Within PBE, NaNi<sub>12</sub>B<sub>6</sub> (R-3m, no. 166) is found to have a net spin moment of 0.00 μB/atom.
Within DD-r2SCANH with spin-orbit coupling, LaSeBr (P4/nmm, no. 129) is found to have a computed band-gap energy of 3.74 eV.
Within r2SCAN, K2IrTlH6 (Fm-3m) is found to have a net spin moment of 0.00 μB/atom.
Within r2SCAN, CrNbO<sub>4</sub> (I4<sub>1</sub>md, no. 109) is found to have a max. atomic moment of 2.38 μ_B, a net magnetization of 0.00 T and a FM stabilisation energy against the most favourable competing order of -3 meV per magnetic atom.
Within r2SCAN, CaB<sub>2</sub>O<sub>4</sub> (Imm2, no. 44) (no spin) is found to have an average volume per atom of 9.1 Å³/atom. In the lab, CaB2O4 (Pccn) shows a volume of 10.35 Å³/atom (diffraction).
Within r2SCAN, SrSb2O4 (C2) is found to have an ε<sub>∞</sub> (r2SCAN) of 4.12.
La<sub>12</sub>Co<sub>6</sub>In (Im-3, no. 204) was studied in r2SCAN, where its formation enthalpy equals -0.08 eV per atom.
Within r2SCAN+D4, PSI<sub>3</sub> (P2<sub>1</sub>/m, no. 11) is found to have a theoretical density of 3.89 g cm⁻³.
Within r2SCAN, Na2CdF4 (I-42d) is found to have an average volume per atom of 11.9 Å³/atom.
Within r2SCAN, Be<sub>3</sub>Sb<sub>2</sub> (Ia-3, no. 206) is found to have an average volume per atom of 19.1 Å³/atom.
Within r2SCAN+U, LaMn<sub>2</sub>AsF<sub>4</sub> (R3m, no. 160) is found to have a theoretical density of 4.11 g cm⁻³, an energy relative to the most stable decomposition products of 306 meV atom⁻¹ and a DOS(E<sub>F</sub>) of 0.14 per eV per atom.
Within r2SCAN, Li<sub>2</sub>Mn<sub>2</sub>OS<sub>2</sub> (I4/mmm, no. 139) is found to have a current spin polarization P (maximized over direction) of 0.0 %, a maximal altermagnetic spin-splitting energy of 0.00 eV, an average altermagnetic (AM) splitting of opposite-spin bands of 0.000 eV and an E(lowest non-altermagnetic order) − E(lowest altermagnetic order) of -0.5 meV per magnetic atom.
Within r2SCAN, CsHgF<sub>3</sub> (P6<sub>3</sub>/mmc, no. 194) (no spin) is found to have a computed band-gap energy of 2.22 eV.
Within HSE06+D3, AgSbTeSe (R3m, no. 160) is found to have a net spin moment of 0.00 μB/atom.
Within r2SCAN+rVV10, TiTaNbMo (F-43m, no. 216) is found to have a theoretical density of 10.34 g cm⁻³, an E<sub>coh</sub> of 6.51 eV per atom and a DOS(E<sub>F</sub>) of 1.47 per eV per atom.
TiHg (P4/nmm, no. 129) was studied in r2SCAN, where its theoretical density equals 10.86 g cm⁻³, its E<sub>coh</sub> equals 2.61 eV per atom and its DOS(E<sub>F</sub>) equals 0.71 per eV per atom.